First-principles data

| crystal | symmetry | system | lab value | theory | remark | result |
|---|---|---|---|---|---|---|
| 4H-SiC | P63mc | - | SiC (R3m): volume 10.36 Å³/atom (diffraction) | PBEsol | - | V/N 10.4 Å3/atom |
| TiTaGeSi3 | C2 | -3.6% biaxial strain in the (100) plane | - | PBE | - | longest Si bond length in the first coordination shell 3.306 Å; out-of-plane strain ε_⊥ for the (100) orientation 1.700 % |
| trigonal K₂GeF₆ | - | - | volume 14.13 Å³/atom (diffraction) | PBEsol | - | V/N 14.3 Å3/atom |
| Cd₂HgF₆ | C2/m, No. 12 | - | - | PBE | doubtful: it includes the strain energy of another functional's geometry | ΔE vs. Immm order 0.006 meV atom⁻¹ |
| Pb2BiTaO6 | Amm2 | +1% biaxial strain in the (001) plane | - | HSE06@PBE | doubtful: the step to a band edge, which was taken from another method's bands, may not hold here | calculated band-gap energy 2.43 eV |
| MnPtNi₂ | R3̄m, No. 166 | - | - | PET-OMat-S (machine-learned potential) | not the ground state | polycrystalline shear modulus in the Voigt-Reuss-Hill approximation 70.03 GPa; polycrystalline Young's modulus (Hill) 182.5 GPa; elastic constant C11 264.7 GPa; elastic constant C12 91.34 GPa; elastic constant C13 96.23 GPa; elastic constant C33 297.9 GPa |
| YInAl2N4 | Cm | on the lattice of YInGa2N4 | - | vdW-DF2 | doubtful | hole effective mass (harmonic mean over directions) 0.564 m_e |
| Mo2SSe3 | - | sheet, -1% uniaxial strain in its plane, at right angles to a shortest lattice vector | - | r2SCAN | doubtful | E_vac − E_VBM 5.45 eV |
| NaLiVNbS₆ | R3, No. 146 | - | - | MACE-MPA-0 (machine-learned potential) | - | lowest ω_opt(Γ) (< 0 if imaginary) 63.91 cm^-1 |
| In₃As₂Sb | P3m1, No. 156 | - | - | SevenNet-l3i5 (machine-learned potential) | without LO-TO splitting | highest phonon wavenumber at q = 0 (without LO–TO splitting) 194 cm^-1 |
| Sn₅S₃Se₇ | P3m1, No. 156 | +1.5% biaxial strain in the (0001) plane | - | r²SCAN+D3(BJ) | - | calculated lowest direct band-gap energy E_dir 1.310 eV |
| TaWSi₂ | P4/mmm, No. 123 | - | - | PBE | - | formation energy 0.28 eV/atom |
| B₂AsSb | R3m, No. 160 | +1% uniaxial strain along [0001] | - | PBEsol | - | strain energy 1.301 meV atom⁻¹; tension-positive uniaxial stress 2.790 GPa |
| Ti₃WSi₈ | Cm, No. 8 | - | - | LDA | - | electronic DOS in a window of about ±0.4 eV centered on the Fermi energy 0.424 states/eV per atom |
| rock-salt GeSe | Fm-3m | - | - | PBEsol | - | longitudinal sound speed in the polycrystalline material 4.760 km s⁻¹; S-wave velocity of the polycrystalline material 2.907 km s⁻¹; elastic-constant Debye temperature T_D 343.7 K |
| ZrTl | P4/nmm | - | - | PET-OMat-S (machine-learned potential) | - | V/N 24.3 Å3/atom |
| PbBi₂Se₄ | - | sheet | - | PBEsol | - | calculated band-gap energy 0.82 eV |
| MoCoAl4 | R-3m | - | - | EAM (force field) | doubtful: it relaxed to a cell whose proportions differ from the given one's by over 8%; without LO-TO splitting | highest phonon wavenumber at q = 0 (without LO–TO splitting) 262 cm^-1 |
| MgGeSi2N4 | I-4 | - | - | PET-OMat-S (machine-learned potential) | - | elastic constant C11 258.0 GPa; elastic constant C12 100.4 GPa; elastic constant C13 134.1 GPa; elastic constant C33 153.1 GPa; elastic constant C44 -371.9 GPa |
| LaTiNO₂ | Pmma, No. 51 | at 5 GPa | - | PBE | - | hole effective mass (harmonic mean over directions) 0.454 m_e |
| orthorhombic TlI | - | - | band gap 2.8 eV | LDA (VWN) | - | calculated band-gap energy 1.87 eV |
| InGaS₂ | - | sheet, -1.5% biaxial strain in its plane | - | PW91 | doubtful | E_vac − E_VBM 6.56 eV |
| La₂TiVO₆ | Fm3̄m, No. 225 | - | - | r2SCAN | - | formation energy -3.43 eV/atom |
| SiSbAsO₇ | P6₃, No. 173 | at 5 GPa | - | HSE06@PBE | - | calculated lowest direct band-gap energy E_dir 4.036 eV |
| FePt₃ | P4/mmm, No. 123 | +0.5% biaxial strain in the (001) plane | unstrained FePt3 (Pm-3m): volume 14.42 Å³/atom (diffraction) | EAM (force field) | - | V/N 14.0 Å3/atom |
| TiNiSi₂ | P4/mmm, No. 123 | -2% biaxial strain in the (001) plane | - | PBEsol | - | out-of-plane strain ε_⊥ for the (001) orientation 1.693 % |
| K₃NaCuCl₆ | R3̄m, No. 166 | - | - | PET-OMat-S (machine-learned potential) | - | elastic constant C11 18.14 GPa; elastic constant C12 14.41 GPa; elastic constant C13 6.80 GPa; elastic constant C33 26.08 GPa; elastic constant C44 -1.40 GPa |
| KInHf₂O₆ | P4/mmm, No. 123 | - | - | SevenNet-0 (machine-learned potential) | - | formation energy -2.54 eV/atom |
| CuAu-ordered InGaSb₂ | P4̄m2, No. 115 | - | - | PBEsol | - | V/N 31.5 Å3/atom |
| cubic perovskite KSnI₃ | Pm3̄m, No. 221 | - | - | WC | - | calculated band-gap energy 0.18 eV |
| Zr₂CSn MAX phase | - | - | - | PBE | - | electronic DOS in a window of about ±0.2 eV centered on the Fermi energy 0.390 states/eV per atom |
| KFe₂BiAs | I4mm, No. 107 | +1.5% biaxial strain in the (100) plane | - | PBEsol | - | magnetic moment per atom 0.74 μB/atom |